{"compound": "3R-copper indium oxide", "system": "-2% [0001] uniaxial strain", "method": "PET-OMat-S+D3(BJ) (machine-learned potential)", "remark": "without LO-TO splitting", "highest-frequency Γ mode without LO–TO splitting [cm^-1]": 670, "measured": "unstrained CuInO2 (3-layer polytype, R-3m): highest zone-centre phonon 678 cm⁻¹ (powder, Raman)"}
{"compound": "In2SeS", "space_group": "P3m1", "system": "external pressure of 4.5 GPa", "method": "LDA", "remark": "without LO-TO splitting", "highest-frequency Γ mode without LO–TO splitting [cm^-1]": 310}
{"compound": "w-boron nitride", "space_group": "P63mc", "method": "PBEsol", "remark": "without LO-TO splitting", "highest-frequency Γ mode without LO–TO splitting [cm^-1]": 1117, "measured": "BN (hexagonal, AA' stacking, P63/mmc): highest zone-centre phonon 1366 cm⁻¹ (Raman spectroscopy)"}
{"compound": "CaGa2Se4 (calcium selenogallate)", "space_group": "I-4", "method": "PET-OMAD-S (machine-learned potential)", "remark": "without LO-TO splitting", "highest-frequency Γ mode without LO–TO splitting [cm^-1]": 259}
{"compound": "CdZnSe2", "space_group": "P3m1", "method": "optB88-vdW", "remark": "without LO-TO splitting", "highest-frequency Γ mode without LO–TO splitting [cm^-1]": 206}
{"compound": "GaAl4As4Sb", "space_group": "R3m", "method": "PBEsol", "remark": "without LO-TO splitting", "highest-frequency Γ mode without LO–TO splitting [cm^-1]": 369}
{"compound": "SnSiO4", "space_group": "Imm2", "method": "SevenNet-0+D3(BJ) (machine-learned potential)", "remark": "without LO-TO splitting", "highest-frequency Γ mode without LO–TO splitting [cm^-1]": 1060}
{"compound": "Fe2Co3Ni3", "space_group": "P4mm", "method": "MACE-MPA-0 (machine-learned potential)", "remark": "without LO-TO splitting", "highest-frequency Γ mode without LO–TO splitting [cm^-1]": 247}
{"compound": "RbMg4ScAs4", "space_group": "P2/m", "method": "PBEsol", "remark": "without LO-TO splitting", "highest-frequency Γ mode without LO–TO splitting [cm^-1]": 317}
{"compound": "WMoS3Te", "space_group": "Imm2", "method": "MACE-MPA-0+D3(BJ) (machine-learned potential)", "remark": "without LO-TO splitting", "highest-frequency Γ mode without LO–TO splitting [cm^-1]": 464}
{"compound": "BeZnSe2", "space_group": "P3m1", "system": "+3% shear deformation between [0001] and [11-20]", "method": "PBE", "remark": "without LO-TO splitting", "highest-frequency Γ mode without LO–TO splitting [cm^-1]": 492}
{"compound": "HgCd3S3Se", "space_group": "P3m1", "method": "MACE-MPA-0 (machine-learned potential)", "remark": "without LO-TO splitting", "highest-frequency Γ mode without LO–TO splitting [cm^-1]": 267}
{"compound": "MoW2Te6", "system": "sheet", "method": "PBEsol", "remark": "without LO-TO splitting", "highest-frequency Γ mode without LO–TO splitting [cm^-1]": 284}
{"compound": "Ta2MoSi6", "space_group": "C222", "method": "PET-OMAD-S (machine-learned potential)", "remark": "without LO-TO splitting", "highest-frequency Γ mode without LO–TO splitting [cm^-1]": 411}
{"compound": "HfPtSi", "space_group": "F-43m", "method": "optB88-vdW", "remark": "without LO-TO splitting", "highest-frequency Γ mode without LO–TO splitting [cm^-1]": 251}
{"compound": "SnGeO4", "space_group": "Cmmm", "system": "+5.4% shear strain between [001] and [010]", "method": "PBEsol", "remark": "without LO-TO splitting", "highest-frequency Γ mode without LO–TO splitting [cm^-1]": 775}
{"compound": "YP (yttrium phosphide)", "space_group": "Fm-3m", "method": "PET-OMat-S (machine-learned potential)", "remark": "without LO-TO splitting", "highest-frequency Γ mode without LO–TO splitting [cm^-1]": 220}
{"compound": "NaInO2 (sodium indate)", "space_group": "R-3m", "method": "PBE", "remark": "without LO-TO splitting", "highest-frequency Γ mode without LO–TO splitting [cm^-1]": 518}
{"compound": "In2Ga2As3Sb", "space_group": "R3m", "method": "SevenNet-l3i5 (machine-learned potential)", "remark": "without LO-TO splitting", "highest-frequency Γ mode without LO–TO splitting [cm^-1]": 222}
{"compound": "NiCoIn", "space_group": "P3m1", "method": "SevenNet-0 (machine-learned potential)", "remark": "without LO-TO splitting", "highest-frequency Γ mode without LO–TO splitting [cm^-1]": 195}
{"compound": "Be (beryllium)", "space_group": "P63/mmc", "system": "biaxial ε∥ = -0.8%, (0001) plane", "method": "PBE", "remark": "doubtful; without LO-TO splitting", "highest-frequency Γ mode without LO–TO splitting [cm^-1]": 799}
{"compound": "Ni3GeS4O", "space_group": "P-6m2", "method": "CHGNet 0.3.0 (machine-learned potential)", "remark": "without LO-TO splitting", "highest-frequency Γ mode without LO–TO splitting [cm^-1]": 911}
{"compound": "SiSn", "space_group": "P63mc", "system": "biaxial ε∥ = -0.5%, (0001) plane", "method": "CHGNet 0.3.0 (machine-learned potential)", "remark": "without LO-TO splitting", "highest-frequency Γ mode without LO–TO splitting [cm^-1]": 299}
{"compound": "B2 TiRu", "space_group": "Pm-3m", "system": "-2.4% uniaxial strain along [110]", "method": "PW91", "remark": "without LO-TO splitting", "highest-frequency Γ mode without LO–TO splitting [cm^-1]": 228}
{"compound": "zinc blende mercury telluride", "system": "cell parameters taken from CdTe", "method": "PBEsol", "remark": "without LO-TO splitting", "highest-frequency Γ mode without LO–TO splitting [cm^-1]": 115, "measured": "HgTe (zinc blende, F-43m): highest zone-centre phonon 116 cm⁻¹ (film, 1.5 K, resonant Raman scattering)"}
{"compound": "TiO2 (titanium dioxide)", "space_group": "P42/nmc", "method": "PBEsol", "remark": "without LO-TO splitting", "highest-frequency Γ mode without LO–TO splitting [cm^-1]": 674, "measured": "TiO2 (rutile, P42/mnm): highest zone-centre phonon 826 cm⁻¹ (Raman)"}
{"compound": "Ba2HfPbO6", "space_group": "P4/mmm", "method": "PBE", "remark": "without LO-TO splitting", "highest-frequency Γ mode without LO–TO splitting [cm^-1]": 659}
{"compound": "NbP (niobium phosphide)", "space_group": "I41md", "method": "r2SCAN", "remark": "without LO-TO splitting", "highest-frequency Γ mode without LO–TO splitting [cm^-1]": 390, "measured": "highest zone-centre phonon 389.2 cm⁻¹ (non-centrosymmetric body-centred tetragonal (NbAs type), single crystal, 300 K, polarized micro-Raman)"}
{"compound": "HfNbCN", "space_group": "P4/mmm", "system": "biaxial ε∥ = +1.5%, (001) plane", "method": "SevenNet-0 (machine-learned potential)", "remark": "without LO-TO splitting", "highest-frequency Γ mode without LO–TO splitting [cm^-1]": 482}
{"compound": "InCu7O4", "space_group": "C2/m", "system": "-3% biaxial strain in the (001) plane, other dimensions held", "method": "PBEsol", "remark": "without LO-TO splitting", "highest-frequency Γ mode without LO–TO splitting [cm^-1]": 709}
{"compound": "L12 Fe3Au", "method": "PET-OMat-S (machine-learned potential)", "remark": "without LO-TO splitting", "highest-frequency Γ mode without LO–TO splitting [cm^-1]": 249}
{"compound": "ZnTe (zinc telluride)", "method": "PBEsol", "remark": "without LO-TO splitting", "highest-frequency Γ mode without LO–TO splitting [cm^-1]": 182, "measured": "highest zone-centre phonon 176.8 cm⁻¹ (inelastic neutron scattering at room temperature)"}